With DFT (PBEsol), we obtain for Hf3Zr3AlSn (space group R-3) (2 + 2 superlattice) a cell volume per atom of 20.8 Å³/atom. With DFT (PBEsol), we obtain for InGaSbBi (space group #156) (periodic 3/3 multilayer) a cell volume per atom of 33.2 Å³/atom. With DFT (PBEsol), we obtain for WMoGe2Si2 (space group #38) (periodic 1/1 multilayer) a cell volume per atom of 14.1 Å³/atom. Calculations on zirconium chloride (ZrCl4) (space group #13) with PBE+D3(BJ) yield a cell volume per atom of 27.6 Å³/atom. Experimentally, it has a volume of 27.82 Å³/atom (diffraction). Calculations on GeSnO4 (space group #11) with rigid-ion Morse (force field) (remark: doubtful) yield a cell volume per atom of 11.7 Å³/atom. With MACE-MPA-0 (machine-learned potential), we obtain for IrCoSi2 (space group Pmc21) a cell volume per atom of 13.0 Å³/atom. Calculations on scandium tantalum niobium oxide (Sc2TaNbO8) (space group #51) (periodic 2/2 multilayer) with SevenNet-0 (machine-learned potential) yield a cell volume per atom of 12.3 Å³/atom. With PBE+D3(BJ), we obtain for TaSeS (space group R3m) (4 + 4 superlattice) a cell volume per atom of 19.7 Å³/atom. Calculations on Fe3Ni intermetallic (space group #123) with PET-OMat-S (machine-learned potential) yield a cell volume per atom of 11.6 Å³/atom. With PET-OMat-S (machine-learned potential), we obtain for 4H-ZnSe (space group #186) a cell volume per atom of 23.6 Å³/atom. In the lab, ZnSe (F-43m) shows a volume of 22.55 Å³/atom (diffraction). Calculations on AgAu intermetallic (space group #123) (periodic 3/3 multilayer) with EAM (force field) yield a cell volume per atom of 17.0 Å³/atom. With PET-OMat-S (machine-learned potential), we obtain for rubidium lithium sulfide (RbLiS) (space group #129) a cell volume per atom of 24.1 Å³/atom. Experimentally, it has a volume of 23.67 Å³/atom (diffraction). Calculations on NbTa2CN2 (space group #38) with DFT (r2SCAN) yield a cell volume per atom of 11.7 Å³/atom. Calculations on indium gallium aluminum arsenide (In2GaAlAs4) (space group #25) with PET-MAD-S 1.6 (machine-learned potential) yield a cell volume per atom of 25.5 Å³/atom. Calculations on lanthanum cerium bromide (LaCeBr6) (space group #174) with DFT (PBE) yield a cell volume per atom of 32.0 Å³/atom. With r2SCAN+rVV10, we obtain for GaInPAs (space group #115) (periodic 2/2 multilayer) a cell volume per atom of 23.9 Å³/atom. With PET-MAD-S 1.6+D3(BJ) (machine-learned potential), we obtain for cesium potassium cadmium antimonide (CsK3Cd4Sb4) (space group #10) a cell volume per atom of 34.8 Å³/atom. With DFT (r2SCAN), we obtain for magnesium lanthanum oxide (MgLa2O4) (space group #139) a cell volume per atom of 13.5 Å³/atom. Calculations on NiRuGeSi (space group P1) (4 + 4 superlattice) with DFT (PBE) yield a cell volume per atom of 13.2 Å³/atom. With PET-MAD-S 1.6 (machine-learned potential), we obtain for Ge2SSe (space group Cm) (remark: doubtful: it relaxed to a cell whose proportions differ from the given one's by over 8%) a cell volume per atom of 22.5 Å³/atom. With DFT (PBEsol), we obtain for titanium tin oxide (TiSnO4) (space group #113) (periodic 4/4 multilayer) a cell volume per atom of 11.3 Å³/atom. Calculations on Pd2SrAsP (space group #107) with MACE-MPA-0 (machine-learned potential) yield a cell volume per atom of 19.2 Å³/atom. With rSCAN, we obtain for Pt2NiPdSi2 (space group P-4m2) (1 + 1 superlattice) a cell volume per atom of 14.7 Å³/atom. With DFT (r2SCAN), we obtain for AlGa3N2P2 (space group #8) a cell volume per atom of 15.3 Å³/atom. With PET-MAD-S 1.6 (machine-learned potential), we obtain for GeC3 (space group P-4m2) a cell volume per atom of 8.6 Å³/atom. With PET-OMat-S (machine-learned potential), we obtain for L10 PtPd (periodic 1/1 multilayer) a cell volume per atom of 15.4 Å³/atom. Calculations on Fe2CoNiB4 (space group Pmc21) (2 + 2 superlattice) with PET-OMat-S (machine-learned potential) yield a cell volume per atom of 7.9 Å³/atom. Calculations on ZrHfSrBaO6 (space group #166) (periodic 2/2 multilayer) with CHGNet 0.3.0 (machine-learned potential) yield a cell volume per atom of 14.8 Å³/atom. With DFT (PBE), we obtain for CoNiAgCuSn4 (space group Pm) (2 + 2 superlattice) a cell volume per atom of 19.8 Å³/atom. Calculations on cadmium mercury zinc selenide (CdHg2Zn3Se6) (space group #8) with MACE-MPA-0 (machine-learned potential) yield a cell volume per atom of 27.1 Å³/atom. With DFT (PBE), we obtain for gallium nitride (GaN) a cell volume per atom of 11.8 Å³/atom. Experiment gives it a volume of 11.52 Å³/atom (diffraction). With PET-OMat-S (machine-learned potential), we obtain for tin telluride (SnTe) (space group #160) a cell volume per atom of 33.2 Å³/atom. As measured, SnTe (Fm-3m) has a volume of 31.45 Å³/atom (diffraction).